Q: What does HSE06 give for orthorhombic Al₅Sb₃O₃ in Pmm2, orthorhombic?
A: The density of states within about 0.4 eV of the Fermi level is 0.066 states/eV per atom.

Q: What does HSE06 give for orthorhombic Pt₂SeS in Fmmm, orthorhombic?
A: The lowest optical phonon at the zone centre (negative if imaginary) is 84.03 cm⁻¹.

Q: What does mBEEF give for tetragonal AlFe₈ in I4/mmm, tetragonal?
A: The computed band gap is 0.0 eV.

Task: estimate the BLYP result for rhombohedral MoBr₃ in R-3c, rhombohedral (remark: not the ground state; doubtful: a missing or small moment may come from starting with too little spin, or none).
Answer: computed band gap 0.0 eV

Q: What does BLYP give for cubic Mg₂GeO₄ in Fd-3m, cubic ([001] axis strained uniaxially by +1.5%)?
A: The energy relative to the unstrained cell is 1.402 meV/atom and the uniaxial stress, positive in tension is 2.810 GPa.

Q: What does PBEsol give for rhombohedral LaAlO3 in R-3c (+2% uniaxial strain along [11-20])?
A: The computed smallest direct gap is 3.652 eV.
In experiments on unstrained LaAlO3 (perovskite, R-3c), the band gap is 5.6 eV.

Q: What does GFN1-xTB (tight binding) give for trigonal AlGa₃SbAs₃ in P3m1, trigonal?
A: The volume is 25 Å³/atom.

Task: estimate the PBEsol result for tetragonal Cu₃RuTi₄ in P4mm, tetragonal.
Answer: formation energy -0.2 eV/atom

Task: estimate the HISS result for D022 Al₃Hf.
Answer: lowest optical phonon at the zone centre (negative if imaginary) 137.4 cm⁻¹

Task: estimate the HSE06 result for tetragonal Ga₄PN₂Sb in P-4m2, tetragonal.
Answer: lowest optical phonon at the zone centre (negative if imaginary) 53.52 cm⁻¹

Task: estimate the LDA result for orthorhombic ScLuS₂BrCl in Pmm2, orthorhombic.
Answer: volume 24 Å³/atom

Q: What does r2SCAN give for Au2B in P63/mmc?
A: The computed band gap is 0.0 eV.

Q: What does r2SCAN give for tetragonal PtTa₇ in I4/mmm, tetragonal ([100] axis strained uniaxially by -1%)?
A: The density of states within about 0.2 eV of the Fermi level is 0.673 states/eV per atom, the energy relative to the unstrained cell is 1.235 meV/atom and the uniaxial stress, positive in tension is -2.177 GPa.

Q: What does PBEsol give for orthorhombic Sc₄SrBaS₄Se₄ in C222, orthorhombic?
A: The formation energy is -1.8 eV/atom.

Q: What does PBEsol give for tetragonal Zn₂Sr₃Ba in P4mm, tetragonal ([001] axis strained uniaxially by +1%)?
A: The volume is 37 Å³/atom.

Q: What does r2SCAN give for orthorhombic IrAgNiCo in Pmm2, orthorhombic ([010] axis strained uniaxially by +1%) (remark: without LO-TO splitting)?
A: The highest zone-center phonon is 237 cm-1.

Q: What does r2SCAN give for In4AlSb5 in Imm2?
A: The formation energy is -0.2 eV/atom.

Task: estimate the r2SCAN result for cubic ZnMg₃Se₄ in P-43m, cubic.
Answer: density 3.727 g/cm³, mean distance to the nearest neighbour 2.511 Å, lattice constant a 5.871 Å, mean distance from Zn to its 4 nearest neighbours 2.480 Å and mean distance from Mg to its 4 nearest neighbours 2.564 Å

Q: What does PBEsol give for hexagonal TiNa₂F₆ in P-62m, hexagonal?
A: The elastic constant C33 is 112.0 GPa, the elastic constant C44 is 21.73 GPa, the Poisson's ratio (Hill average) is 0.304, the longitudinal speed of sound in a polycrystal is 5.213 km/s, the transverse speed of sound in a polycrystal is 2.767 km/s and the elastic Debye temperature is 420.3 K.

Q: What does PET-MAD-S 1.6 (machine-learned potential) give for rhombohedral SnCdLi₂Br₆ in R3, rhombohedral?
A: The lowest optical phonon at the zone centre (negative if imaginary) is 50.85 cm⁻¹.

Q: What does LDA give for orthorhombic AlGa₃PAs₃ in Pmm2, orthorhombic ([010] axis strained uniaxially by +1.5%)?
A: The energy relative to the unstrained cell is 1.765 meV/atom and the uniaxial stress, positive in tension is 1.746 GPa.

Task: estimate the PET-OMat-S (machine-learned potential) result for tetragonal In₂HgSe₄ in P-42m, tetragonal.
Answer: lowest optical phonon at the zone centre (negative if imaginary) 36.95 cm⁻¹

Task: estimate the PET-OMAD-S (machine-learned potential) result for theta-Al₂O₃ ([100] axis strained uniaxially by +2.4%).
Answer: volume 10 Å³/atom
As measured, unstrained Al2O3 (C2/m) has a volume of 9.37 Å³/atom (diffraction).

Q: What does MACE-MPA-0 (machine-learned potential) give for cubic ZnPdLaCa in F-43m, cubic?
A: The longitudinal speed of sound in a polycrystal is 3.504 km/s, the transverse speed of sound in a polycrystal is 1.796 km/s and the elastic Debye temperature is 205.5 K.